Li3GaP2 (Cmce): calculated and measured properties

Band gap. Experiment gives 2.18 eV (powder, UV-Vis reflectance). Calculations give 1.58 eV with r2SCAN, 1.56 eV with r2SCAN+rVV10, 1.95 eV with HSE06, 2.09 eV with r2SCANh and 2.19 eV with DD-RSH-CAM with spin-orbit coupling.